DFT results

We ran DFT-PBE on PdAuZn2 in I4/mmm and found that its atomic volume is 15.3 A^3/atom.
When MnB2O4 in C2 is calculated with r2SCAN+U, the atomic volume is 10.1 A^3/atom.
We ran DFT-r2SCAN on Li5Sr2Ga12 in R-3m and found that its atomic volume is 18.1 A^3/atom.
We ran DFT-r2SCAN on Gd2YH4 in I4/mmm and found that its atomic volume is 15.3 A^3/atom.
When KCoN in P63/mmc is calculated with DFT-r2SCAN, the atomic volume is 26.0 A^3/atom.
When Ca2Zn3Ga in P63/mmc is calculated with DFT (LDA), the atomic volume is 18.1 A^3/atom.
We ran DFT-r2SCAN on CdTi(BO3)2 in R-3 and found that its atomic volume is 10.1 A^3/atom.
We ran DFT-PBE on YScAl2O6 in C2/c (treated as non-magnetic) and found that its atomic volume is 12.0 A^3/atom.
We ran DFT-r2SCAN on Fe3Co5C in R3m and found that its atomic volume is 10.7 A^3/atom.
We ran r2SCAN+U on Ba4ScMo3F20 in P-1 and found that its atomic volume is 19.4 A^3/atom.
We ran DFT-r2SCAN on NaYHf2O6 in Imm2 and found that its atomic volume is 12.8 A^3/atom.
We ran DFT-r2SCAN on LiAgF4 in C2/m and found that its atomic volume is 12.2 A^3/atom.
We ran DFT-r2SCAN on Rb2AgBi in Cmcm and found that its atomic volume is 39.8 A^3/atom.
Measurements on YIr (Pm-3m) find a volume of 19.65 Å³/atom (diffraction). When CsCl-type YIr is calculated with DFT-r2SCAN, the atomic volume is 19.9 A^3/atom.
When CsGaO2 in Cmce is calculated with DFT-r2SCAN, the atomic volume is 19.3 A^3/atom.
When ZnFeSn2O6 in P1 is calculated with r2SCAN+U, the atomic volume is 11.6 A^3/atom.